DFT results

Q: What does PBEsol give for half-Heusler CoTiAs (F4̄3m, cubic) (8 GPa)?
A: The average volume per atom is 14 Å^3/atom.

Q: What does PBEsol give for Ga₇P₂As₂Sb₃ (I4̄m2, tetragonal)?
A: The average volume per atom is 24 Å^3/atom.

Q: What does HSE06 give for the Nb-Mo compound NbMo₅ (P2/m, monoclinic)?
A: The average volume per atom is 16 Å^3/atom.

Task: estimate the r²SCAN+D3(BJ) result for Cd₃MgAt₈ (I4̄2m, tetragonal).
Answer: average volume per atom 44 Å^3/atom

Q: What does EAM (force field) give for Pt2Cu3 (R-3m)?
A: The average volume per atom is 13 Å^3/atom.

Task: estimate the PBEsol result for RbIBr2 (P63/mmc).
Answer: average volume per atom 53 Å^3/atom

Q: What does EAM (force field) give for the Ti-Co-Pt compound TiCo₂Pt (P4/mmm, tetragonal) ((001) plane strained biaxially by -0.75%) (remark: doubtful: it relaxed to a cell whose proportions differ from the given one's by over 8%)?
A: The average volume per atom is 13 Å^3/atom.

Task: estimate the MACE-MPA-0 (machine-learned potential) result for Zn₄BeSe₂Te₃ (Cm, monoclinic) (3 GPa).
Answer: average volume per atom 24 Å^3/atom

Q: What does MS0 give for TiMoGeSi3 (C2)?
A: The average volume per atom is 14 Å^3/atom.

Task: estimate the PBEsol result for Ti₃TaO (titanium tantalum oxide) (Pm3̄m, cubic).
Answer: average volume per atom 14 Å^3/atom

Q: What does r²SCAN+SOC give for MAX-phase GaV₂C ((0001) plane strained biaxially by +1.5%)?
A: The average volume per atom is 12 Å^3/atom.

Task: estimate the PBEsol result for the Mg-Ag-Sn compound Mg₂Ag₃Sn (C2/m, monoclinic).
Answer: average volume per atom 19 Å^3/atom

Task: estimate the PBEsol result for Zn₃MgS₂Se₂ (R3m, rhombohedral).
Answer: average volume per atom 22 Å^3/atom

Q: What does MACE-MPA-0 (machine-learned potential) give for the Ca-Ag compound CaAg₂ (Imma, orthorhombic) ((010) plane strained biaxially by +3%)?
A: The average volume per atom is 25 Å^3/atom.
Experimentally, unstrained CaAg2 (Imma) has a volume of 23.05 Å³/atom (diffraction).

Q: What does EAM (force field) give for the W-Co-Ni compound WCo₂Ni (I4/mmm, tetragonal) (remark: doubtful: it relaxed to a cell whose proportions differ from the given one's by over 8%)?
A: The average volume per atom is 12 Å^3/atom.

Q: What does r2SCAN give for the Nb-W compound NbW (Cmmm, orthorhombic)?
A: The average volume per atom is 17 Å^3/atom.